Computed values

According to DFT (r2SCAN), Sc₃ZrN₄ in I4/mmm has a volume of 11.5 Å³ per atom.
At the DFT (r2SCAN) level, CdInAsTe in R3m shows a volume of 31.7 Å³ per atom.
At the r2SCAN+rVV10 level, Sr₄AsN₄ in C2 shows a volume of 20.1 Å³ per atom.
At the r2SCAN+rVV10 level, NaBaP in P-62m shows a volume of 28.1 Å³ per atom. In experiments on it, the volume is 28.37 Å³/atom (diffraction).
According to DFT (r2SCAN), Ni4SiB in P21/m has a volume of 9.8 Å³ per atom.
According to DFT-PBEsol, Pt3Ag2CdH2 in P4/mmm has a volume of 12.9 Å³ per atom.
According to DFT (r2SCAN), Ti5Sn2H8 in Cmmm has a volume of 10.1 Å³ per atom.
According to DFT (r2SCAN), Ag₂HgSiTe₄ in Pc has a volume of 31.6 Å³ per atom.
At the hybrid DFT (HSE06) level, PtS (platinous sulfide) in P4₂/m shows a volume of 17.1 Å³ per atom. Measurements on PtS (P42/mmc) find a volume of 18.36 Å³/atom (diffraction).
According to DFT (r2SCAN), Ag₂Au₃Ga in C2/c has a volume of 17.3 Å³ per atom.
At the r2SCAN+rVV10 level, ilmenite-type zinc tin trioxide shows a volume of 11.3 Å³ per atom.
At the r2SCAN+rVV10 level, KGeNbO₅ in Pnma shows a volume of 13.4 Å³ per atom.
According to r2SCAN+rVV10, InGa₂Se₃S in Cc (nonmagnetic calculation) has a volume of 25.8 Å³ per atom.
According to DFT (r2SCAN), niobium iron antimonide half-Heusler has a volume of 17.3 Å³ per atom.
According to DFT (r2SCAN), LiAg₂SbSeS₃ in Pc has a volume of 24.1 Å³ per atom.
At the optB86b-vdW level, RhPt₂ in P3̄m1 shows a volume of 14.9 Å³ per atom.
At the r2SCAN+U level, Ag₄PbNiO₆ in P312 shows a volume of 13.8 Å³ per atom.
According to r2SCAN+U, LiNi₆O₇ in R3̄ has a volume of 8.9 Å³ per atom.
According to DFT (r2SCAN), Sc3B4O in P-6m2 has a volume of 10.4 Å³ per atom.
At the r2SCAN+U level, CaV3O8 in P21/m shows a volume of 12.6 Å³ per atom.
At the DFT (r2SCAN) level, KBaAu4 in P6/mmm shows a volume of 28.1 Å³ per atom.
At the DFT (r2SCAN) level, Pd₅Si₃ in Pbam shows a volume of 14.6 Å³ per atom.
At the r2SCAN+rVV10 level, NaAlSb₄ in Pnma shows a volume of 30.4 Å³ per atom.
According to DFT (r2SCAN), Hf₂BN in Cmcm has a volume of 12.3 Å³ per atom.